First-principles data

compound	symmetry	case	theory	remark	bulk modulus B0 [GPa]	experimental value
Au2SnSb	R-3m	-	DFT-PBEsol	-	91	-
CsBaP	P4/nmm, tetragonal	-	DFT-PBEsol	-	16	-
BaPbSO₆	P312, trigonal	-	PET-MAD-S 1.6 (machine-learned potential)	-	100	-
MgPd₂Zn₃	P6/mmm, hexagonal	-	DFT-PBEsol	-	114	-
tetragonal LaVO4	I41/amd	-	DFT-PBEsol	-	116	LaVO4 (I41/amd): bulk modulus = 93 GPa (nanostructure, high-pressure XRD)
hexagonal close-packed Ca	-	-	DFT-PBEsol	-	18	Ca (fcc, Fm-3m): bulk modulus = 17 GPa
Pd₄Pt₂Ge₃	Amm2, orthorhombic	-	PET-OMat-S (machine-learned potential)	-	160	-
HfPd₂Ni	I4/mmm, tetragonal	-	DFT-PBEsol	doubtful: differences from other cells or methods may come from unequal k-meshes, smearings or other settings	198	-
CdBe₆S₇	R3m, rhombohedral	-	SevenNet-0 (machine-learned potential)	-	86	-
VIr₂Rh	P4/mmm, tetragonal	-	PET-OMAD-S (machine-learned potential)	-	300	-
Lu₂NS	P6₃/mmc, hexagonal	-	PET-OMat-S (machine-learned potential)	-	123	-
In₇PSb₆	I4̄m2, tetragonal	-	DFT-PBEsol	-	45	-
Ag₂ScAlO₄	P6̄m2, hexagonal	(2,2) superlattice	PET-OMat-S+D3(BJ) (machine-learned potential)	-	138	-
CuGaSiO₄	Imma, orthorhombic	-	DFT-PBEsol	-	160	-
Ta₃W₅	Im3̄m, cubic	-	PET-MAD-S 1.6 (machine-learned potential)	-	197	-
Sc₄In₃N₇	R3̄m, rhombohedral	-	DFT-PBEsol	-	199	-
SbTe5	P2/m	-	PET-OMAD-S (machine-learned potential)	-	43	-
Ti₂ZnGa₃	R3̄m, rhombohedral	-	DFT-PBEsol	-	125	-
Sc₃GaAl₃Ge₂	P6̄2m, hexagonal	-	DFT-PBEsol	-	93	-
CdIn₂SiP₄	I4̄2m, tetragonal	-	DFT-PBEsol	-	74	-
Mo2IrNi	P4/mmm	-	DFT-PBEsol	-	301	-
CaMgAu₂In₂	P3̄m1, trigonal	-	DFT-PBEsol	-	59	-
Ca₂Pd	I4/mcm, tetragonal	-	PET-OMat-S (machine-learned potential)	-	36	-
Ti₂MoGa	P4/mmm, tetragonal	-	DFT-PBEsol	-	155	-